Calculated properties

When Al2NP (P3m1, no. 156) (+1% biaxial strain in the (0001) plane) is calculated with PET-OMat-S (machine-learned potential) (remark: without LO-TO splitting), the ω_max(Γ) is 626 cm-1. When AlN (F-43m) is measured, the highest zone-centre phonon is 646 cm⁻¹ (film, infrared spectroscopic ellipsometry). We ran PBE on 3C-AlN (remark: without LO-TO splitting) and found that its ω_max(Γ) is 636 cm-1. When MoSiC2 (R3m, no. 160) is calculated with PET-MAD-S 1.6 (machine-learned potential) (remark: without LO-TO splitting), the ω_max(Γ) is 764 cm-1. Measurements on CaH2O2 (P-3m1) find a highest zone-centre phonon of 3620 cm⁻¹ (Raman spectroscopy). We ran PBE+D3(BJ) on CaH2O2 (P-3m1) (remark: without LO-TO splitting) and found that its ω_max(Γ) is 3720 cm-1. In the lab, Si0.5Ge0.5 (diamond-type random alloy, Fd-3m) shows a highest zone-centre phonon of 490 cm⁻¹ (film, 300 K, Raman scattering). We ran PET-OMAD-S (machine-learned potential) on SiGe (P3m1) (+3.6% biaxial strain in the (0001) plane, other dimensions held) (remark: without LO-TO splitting) and found that its ω_max(Γ) is 430 cm-1. We ran SevenNet-l3i5+D3(BJ) (machine-learned potential) on half-Heusler ScPdSb (F-43m, no. 216) (+2.25% biaxial strain in the (110) plane, other dimensions held) (remark: without LO-TO splitting) and found that its ω_max(Γ) is 203 cm-1. When PbFCl-type LaOCl is calculated with PBE (remark: without LO-TO splitting), the ω_max(Γ) is 448 cm-1. We ran PBEsol on Al4P2AsSb (Pmm2) (+2% uniaxial strain along [010], other dimensions held) (remark: without LO-TO splitting) and found that its ω_max(Γ) is 391 cm-1. When TiN (titanium nitride) is calculated with r2SCAN (remark: without LO-TO splitting), the ω_max(Γ) is 520 cm-1. When a two-dimensional structure of Sb2SeTe2 is calculated with PBEsol (remark: without LO-TO splitting), the ω_max(Γ) is 187 cm-1. As measured, unstrained SrTiO3 (cubic perovskite, Pm-3m) has a highest zone-centre phonon of 546 cm⁻¹ (earlier experimental reports). When cubic SrTiO3 (on the lattice of CaTiO3) is calculated with PBE (remark: without LO-TO splitting), the ω_max(Γ) is 554 cm-1. We ran r2SCAN on intermetallic LiNiAl2 (Fm-3m, no. 225) (remark: without LO-TO splitting) and found that its ω_max(Γ) is 504 cm-1. We ran PET-OMAD-S (machine-learned potential) on Hg3S2Se (P-3m1, no. 164) (on the lattice of Pb3S2Se) (remark: without LO-TO splitting) and found that its ω_max(Γ) is 115 cm-1. In experiments on unstrained BP (zinc blende, F-43m), the highest zone-centre phonon is 794 cm⁻¹ (300 K, Raman scattering). When zinc-blende BP (-1% uniaxial strain along [110]) is calculated with PBE+D3(BJ) (remark: without LO-TO splitting), the ω_max(Γ) is 842 cm-1. When A15 Cr3Si is calculated with PBEsol (remark: without LO-TO splitting), the ω_max(Γ) is 426 cm-1. When GaAlNP (P3m1) is calculated with LDA (remark: without LO-TO splitting), the ω_max(Γ) is 684 cm-1. We ran GFN1-xTB (tight binding) on Ga2AlP3 (P3m1) (+2.4% biaxial strain in the (0001) plane, other dimensions held) (remark: without LO-TO splitting) and found that its ω_max(Γ) is 385 cm-1. When In3GaSe4 (Cm) (+3.6% uniaxial strain along [010]) is calculated with PBE+D3(BJ) (remark: without LO-TO splitting), the ω_max(Γ) is 247 cm-1. We ran MACE-MPA-0+D3(BJ) (machine-learned potential) on Li2Bi2SO3 (Imm2) (remark: without LO-TO splitting) and found that its ω_max(Γ) is 408 cm-1. We ran PET-OMAD-S (machine-learned potential) on Pb2MgS2Se (P3m1, no. 156) (on the lattice of Pb2CdS2Se) (remark: without LO-TO splitting) and found that its ω_max(Γ) is 268 cm-1. When SrPbCl4 (strontium lead chloride) (R-3m, no. 166) (+4.5% uniaxial strain along [11-20]) is calculated with PBE (remark: without LO-TO splitting), the ω_max(Γ) is 174 cm-1. When SnGeSSe (P3m1, no. 156) is calculated with LDA (remark: without LO-TO splitting), the ω_max(Γ) is 269 cm-1. We ran PBEsol+D3(BJ) on Mg2ZnO3 (P-3m1) (remark: without LO-TO splitting) and found that its ω_max(Γ) is 628 cm-1. Experimentally, unstrained Ge (diamond type, Fd-3m) has a highest zone-centre phonon of 301 cm⁻¹ (Raman scattering). When 4H-Ge (+3% biaxial strain in the (10-10) plane) is calculated with PET-MAD-S 1.6 (machine-learned potential) (remark: without LO-TO splitting), the ω_max(Γ) is 278 cm-1. When a two-dimensional structure of BSb is calculated with PET-MAD-S 1.6 (machine-learned potential) (remark: without LO-TO splitting), the ω_max(Γ) is 637 cm-1. When PbSiC2 (P3m1, no. 156) is calculated with r2SCAN (remark: without LO-TO splitting), the ω_max(Γ) is 805 cm-1. When Li2TaNbSe6 (lithium tantalum niobium selenide) (P4/m, no. 83) is calculated with SevenNet-l3i5 (machine-learned potential) (remark: without LO-TO splitting), the ω_max(Γ) is 223 cm-1. We ran PBEsol on Li5TaO5 (lithium tantalum oxide) (C2/m, no. 12) (remark: without LO-TO splitting) and found that its ω_max(Γ) is 741 cm-1. When ordered ZnSe0.5Te0.5 (R3m, no. 160) is calculated with SevenNet-l3i5 (machine-learned potential) (remark: without LO-TO splitting), the ω_max(Γ) is 193 cm-1. We ran r2SCAN on a two-dimensional structure of C (+1.6% biaxial strain in its plane) (remark: without LO-TO splitting) and found that its ω_max(Γ) is 1505 cm-1. We ran PET-OMat-S (machine-learned potential) on MnCd2ZnO4 (P3m1) (remark: without LO-TO splitting) and found that its ω_max(Γ) is 516 cm-1. We ran PBEsol on Lu2Hf2O7 pyrochlore (remark: without LO-TO splitting) and found that its ω_max(Γ) is 795 cm-1.